PBEsol run on Cu2GaAlO4 (P2/m) (remark: doubtful) finished: hole effective mass mh* harmonically averaged over directions = 1.047 m0
PET-OMat-S (machine-learned potential) run on InBSb2 (R3m, No. 160) finished: ΔHf = 0.42 eV atom⁻¹
PET-MAD-S 1.6 (machine-learned potential) run on WReS2Te2 (Pm, No. 6) (remark: doubtful: it includes the strain energy of another functional's geometry) finished: ΔHf = -0.30 eV atom⁻¹
rev-vdW-DF2 run on PdBrCl (Cc, No. 9), -1% axial strain in the [100] direction finished: atomic volume = 25.0 A^3/atom
SevenNet-0 (machine-learned potential) run on BaAl2SnO6 (I-42m, No. 121) finished: min. optical phonon freq. at Γ (imag. as negative) = -188.5 cm-1
HSE06@PBE run on Zr3HfO8 (Pmm2, No. 25), uniaxial [001] strain of +3%, laterally clamped finished: theoretical Eg = 6.26 eV
HSE06@PBE run on Ba2LaNbO6 (C2/m, No. 12), -3% (100) biaxial strain finished: theoretical lowest direct bandgap = 5.173 eV
PBE run on AgAl (P-6m2), -2% biaxial strain in the (0001) plane finished: density of states within about 0.2 eV of the Fermi energy = 0.236 states/eV per atom, average Fermi velocity = 9.889 10⁵ m/s
PBE run on PdNi3Ge2Si2 (Pm), -0.75% biaxial strain in the (010) plane finished: lattice constant a = 5.381 Å, b lattice parameter = 3.467 Å, cell length c = 5.842 Å, ρ = 7.373 g/cm3, average nearest-neighbour interatomic distance = 2.349 Å, shortest Pd–X distance (X in the first shell) = 2.369 Å
LDA (VWN) run on GaAl2Sb3 (P3m1) finished: theoretical Eg = 0.37 eV
mBJ run on kalsilite (KAlSiO4) (P6_3, No. 173) finished: theoretical lowest direct bandgap = 7.649 eV
HSE06@PBE run on LaSiGeTaO8 (I-4m2, No. 119), (100) in-plane biaxial strain of +1.5%, no out-of-plane cell relaxation finished: theoretical lowest direct bandgap = 4.978 eV
PET-OMat-S (machine-learned potential) run on In5P3As2 (R3m, No. 160) finished: min. optical phonon freq. at Γ (imag. as negative) = 33.62 cm-1
MACE-MPA-0 (machine-learned potential) run on L12 VRh3, +0.8% axial strain in the [001] direction finished: atomic volume = 14.0 A^3/atom [measured: unstrained VRh3 (Pm-3m): volume = 13.66 Å³/atom (diffraction)]
PBE run on In2PAs (Pca2_1, No. 29) finished: atomic volume = 25.5 A^3/atom
PBE+D3(BJ) run on Ta2SSe3 (R3m, No. 160), -1.5% (0001) biaxial strain (remark: doubtful) finished: density of states within about 0.4 eV of the Fermi energy = 0.625 states/eV per atom
PBEsol run on Pb2CuIn (P4/mmm, No. 123) finished: ΔHf = 0.25 eV atom⁻¹
mBJ run on MnTiO3 (R3c), +1.5% biaxial strain in the (0001) plane finished: magnetic moment per atom = 0.00 Bohr magnetons per atom
PBE run on GaAl2As3 (P3m1, No. 156), keeping the GaAl2P3 lattice finished: theoretical Eg = 1.25 eV
PBEsol run on ZrSi5C3Ge3 (Pm) finished: atomic volume = 15.3 A^3/atom
LDA run on In3GaSe4 (I-42m, No. 121), +0.5% (001) biaxial strain (remark: without LO-TO splitting) finished: highest optical phonon frequency at Γ = 255 cm-1
PBE run on low-temperature Mn4Al11, +1.2% (100) biaxial strain finished: largest Al–ligand distance in the first coordination shell = 3.006 Å, relative change in the (100) interplanar spacing = -0.654 %
rev-vdW-DF2 run on AlSe (C2/m, No. 12) finished: atomic volume = 25.7 A^3/atom
PBEsol run on HgMnTe2 (Cm, No. 8), keeping the CdMnTe2 lattice finished: magnetic moment per atom = 0.00 Bohr magnetons per atom